[DFT (r2SCAN)] ordered Hf0.5Zr0.5TiSi (space group Cm): electron-phonon interaction constant lambda = 0.238, electronic mean free path ℓ at 300 K = 8.728 nm
[DFT (PBEsol)] In4GaAl3P8 (space group P-4m2): elastic tensor component C13 = 58.97 GPa, elastic tensor component C33 = 108.6 GPa, elastic tensor component C44 = 50.20 GPa, VRH Poisson's ratio = 0.283, Vickers hardness H_V from an empirical formula = 5.825 GPa, polycrystalline longitudinal sound velocity = 5.708 km s⁻¹
[MACE-MPA-0 (machine-learned potential)] BaLa2O2 (space group I4/mmm): ΔH_f = -2.38 eV/atom
[r²SCAN+rVV10] BaSnTe (space group P-6m2): DOS near E_F (about ±0.2 eV) = 0.595 states/eV per atom, average electron speed at the Fermi level = 5.238 10⁵ m/s
[DFT (r2SCAN)] Zr3Ni (space group P4/mmm): bulk resistivity × MFP, basal plane = 12.49 10⁻¹⁶ Ω m², c-axis resistivity–mean free path product = 12.45 10⁻¹⁶ Ω m²
[DFT (PBEsol)] PdAl2 (space group I4/mmm): min. optical phonon freq. at Γ (imag. as negative) = 175.2 cm-1
[evGW@r²SCAN] α-PtO2 (space group P63mc), biaxial ε_∥ = +2%, (0001) plane: calculated band gap = 2.83 eV [measured: PtO2 (P-3m1): band gap = 1.8 eV (nanostructure, quoted from Jin et al.)]
[DFT (LDA)] CsKSbF6 (space group P3m1), keeping the CsKBiF6 lattice (remark: doubtful: it relaxed to a cell whose proportions differ from the given one's by over 8%): DOS near E_F (about ±0.2 eV) = 0.452 states/eV per atom
[hybrid DFT (HSE06)] ordered Mg0.25Cd0.75O (space group P-43m) (remark: without LO-TO splitting): ω_max(Γ) = 506 cm-1
[hybrid DFT (HSE06)] YNi3Mn2 (space group P6/mmm): cell volume per atom = 15.6 Å^3/atom
[DFT (r2SCAN)] polar orthorhombic HfO2 (space group Pca21), biaxial ε_∥ = +1%, (100) plane: lattice parameter along the a axis = 5.212 Å, length of lattice vector b = 5.081 Å, lattice constant c = 5.110 Å, crystal density = 10.33 g/cm³, mean NN distance = 2.071 Å, min. Hf–1NN distance = 2.043 Å [measured: unstrained HfO2 (phase not stated): density = 10.2 g/cm³]
[DFT (r2SCAN)] Sc2RuPt (space group P4/mmm), biaxial ε_∥ = +3%, (100) plane: strain energy = 27.49 meV/atom, average in-plane normal stress (+ tensile, − compressive) = 8.550 GPa